Computed values

CaInCl3 in Cmcm, Hg substituting for In, 1 in 6 by HSE → calculated largest eigenvalue gap in the neighborhood of the Fermi level 2.734 eV, calculated energy gap between occupied and unoccupied states 1.205 eV, total magnetic moment per cell 1 μ_B, maximum spin magnetic moment on a single atom 0.500 μ_B
InGaWO₆ in P4̄2₁m, Ga_W⁰, supercell of 36 atoms by r²SCAN → calculated largest eigenvalue gap in the neighborhood of the Fermi level 1.494 eV, calculated energy gap between occupied and unoccupied states 0.000 eV
HHgOF in P2₁2₁2₁ by HSE06+D3(BJ) → calculated largest eigenvalue gap in the neighborhood of the Fermi level 2.989 eV, calculated energy gap between occupied and unoccupied states 2.989 eV
strontium orthostannate in P4₂/ncm by TM → calculated largest eigenvalue gap in the neighborhood of the Fermi level 3.127 eV, calculated energy gap between occupied and unoccupied states 3.127 eV [lab value: Sr2SnO4 (Cmce): optical gap 4.6 eV (roughly, at an unstated temperature, by optical absorption)]
BaSiO3 in P212121, S substituting for O (site 2 of 3), 1 in 24 by HSE → calculated largest eigenvalue gap in the neighborhood of the Fermi level 5.683 eV, calculated energy gap between occupied and unoccupied states 5.683 eV
Mg₂Pb₅S₅Se₂ in Cm, Se_S⁰ (site 4 of 5), supercell of 42 atoms by HSE → calculated largest eigenvalue gap in the neighborhood of the Fermi level 0.583 eV, calculated energy gap between occupied and unoccupied states 0.583 eV
potassium calcium chloride in Cmcm, Sr_Ca, site fraction 1/6 by HSE → calculated largest eigenvalue gap in the neighborhood of the Fermi level 6.769 eV, calculated energy gap between occupied and unoccupied states 6.769 eV
Ga8Te5S3 in P3m1, Se substituting for S (site 2 of 3), 1 in 9 by PBE0 → calculated largest eigenvalue gap in the neighborhood of the Fermi level 1.378 eV, calculated energy gap between occupied and unoccupied states 1.378 eV